crystal; symmetry; case; functional; volume [Å³ per atom]; experiment
ordered In0.4Al0.6P; I-4m2; at p = 3 GPa; DFT-PBEsol; 22; -
AgAl3; P21/m; -; OFR2; 16; -
rutile tin dioxide; -; -; mBEEF; 12; volume 11.92 Å³/atom (diffraction)
SbTe5; P2/m; (001) plane strained biaxially by +1%; OFR2; 32; -
beta-gallium selenide; -; (10-10) plane strained biaxially by +2%; HSE06+D3; 26; unstrained GaSe (P63/mmc): volume 24.24 Å³/atom (diffraction)
O6Pb3Sn; R-3; -1% [11-20] uniaxial strain; r2SCAN+rVV10; 14; -
W3Mo; R-3m; -; SOGGA; 16; -
ZnHOF; Pmn21; -; DFT (LDA); 9; ZnHOF (Pnma): volume 9.38 Å³/atom (diffraction)